crystal, symmetry, functional, V/N [A^3/atom], measured
CoLaN3, "C2/m, #12", r²SCAN+rVV10, 15.5, -
HfTi2N3, Immm, DFT (r2SCAN), 10.3, -
CdHgSTe, "I2_12_12_1, #24", r²SCAN+rVV10, 29.6, -
CrRbSe2, "R3m, #160", r²SCAN+rVV10, 24.4, -
Rh15Te16, "P2/m, #10", DFT (r2SCAN), 20.5, -
InSbSe, "Pm, #6", r²SCAN+rVV10, 33.5, -
Nb3Cr3N, Fd-3m, DFT (r2SCAN), 13.4, -
cadmium germanium phosphide chalcopyrite, -, r²SCAN+rVV10, 22.2, volume 22.15 Å³/atom (diffraction)